Simulation summary

| compound | symmetry | case | functional | remark | result | expt. |
|---|---|---|---|---|---|---|
| Se5 Te1 | C2 | - | r²SCAN+rVV10 | - | magnetic moment per atom 0.00 μ_B/atom | - |
| RbBaHgSb | P4/nmm | - | the RPA on formation and cohesion (on r²SCAN's orbitals) | - | compound formation energy from RPA total energies -0.76 eV per atom | - |
| F2 H1 O4 P1 Zr1 | P-1 | - | r²SCAN+rVV10 | - | modulus of rigidity 19 GPa; E-modulus 49 GPa | - |
| SrMnGe | P4/nmm | - | r2SCAN | - | atomic volume 25.1 A^3/atom | - |
| LiBa3Sc2InSb2O5 | I-4m2 | - | r²SCANh | - | ΔHf -2.54 eV per atom | - |
| FeMoF6 | P-3m1 | (01-11) surface | r²SCAN+U | may be polar | surface formation energy 0.71 J/m^2 | - |
| Ag1 Al1 Au6 Zn2 | P21 | - | r²SCAN+rVV10 | - | ρ_calc 14.68 g/cm³; energy above the convex hull of competing phases 38 meV per atom; cohesive energy per atom 3.49 eV per atom; total DOS at the Fermi energy 0.24 per eV per atom | - |
| NbTe2 (niobium ditelluride) | P63/mmc | - | r²SCAN+rVV10 | - | atomic volume 27.8 A^3/atom | NbTe2 (C2/m): volume = 26.20 Å³/atom (diffraction) |
| Li7Ni2N3 | P-3m1 | double counting: fixed, bands: r2scan, kelvin: 600 | r²SCAN+DMFT at 600 K with a fixed double counting | - | share of the density of states projected onto magnetic ions at the poorer gap edge in dynamical mean-field theory (0 if there is no gap or a wide band sets it) 0.00 % | - |
| ZrCr2 | I41/amd | - | r2SCAN | - | atomic volume 16.7 A^3/atom | ZrCr2 (Fd-3m): volume = 15.65 Å³/atom (diffraction) |
| Ag1 O5 Ru1 Ta1 | P2/m | - | r2SCAN | - | ρ_calc 7.54 g/cm³; energy above the convex hull of competing phases 127 meV per atom; cohesive energy per atom 5.63 eV per atom; total DOS at the Fermi energy 0.05 per eV per atom | - |
| Sn1 Zn2 Zr2 | Immm | - | r2SCAN | - | atomic volume 19.1 A^3/atom | - |
| Ba1 Co1 In1 O4 | P21 | - | r²SCAN+U | - | calculated minimum direct energy gap 0.97 eV | - |
| PtSiO4 | Imma | - | r2SCAN | - | ΔHf -1.61 eV per atom | - |
| YNbO4 (yttrium niobate) | P2/c | - | HSE06 | - | calculated band gap Eg 4.97 eV | YNbO4 (C2/c): optical gap = 4.3 eV (luminescence excitation spectrum) |
| Ge1 O5 Ti2 | P21/c | - | r²SCAN+U | - | atomic volume 12.9 A^3/atom | - |
| FePtInO5 | Pbam | - | r²SCAN+U | - | ρ_calc 8.14 g/cm³; energy above the convex hull of competing phases 145 meV per atom | - |
| As1 Ga1 Ge2 | Pmn21 | - | r2SCAN | - | ρ_calc 5.26 g/cm³; energy above the convex hull of competing phases 37 meV per atom; cohesive energy per atom 3.56 eV per atom | - |
| F1 O4 P1 Sn2 | P21/c | - | r²SCAN+rVV10 | - | atomic volume 15.9 A^3/atom | - |
| Al8 Ir1 Rh7 | P4/mmm | - | r2SCAN | - | incompressibility 220 GPa | - |
| Mn2P (dimanganese phosphide) | P4/nmm | - | r2SCAN | - | atomic volume 12.7 A^3/atom | Mn2P (P-62m): volume = 12.26 Å³/atom (diffraction) |
| Cu3 In1 O6 | R-3 | - | r2SCAN | - | ΔHf -0.69 eV per atom | - |
| F4 O3 Ta1 V1 | Cc | - | r2SCAN | - | magnetic moment per atom 0.00 μ_B/atom | - |
| La1 Mo3 O12 Sr3(001) surface | P-1 | - | r²SCAN+U | - | VBM depth below vacuum 3.65 eV | - |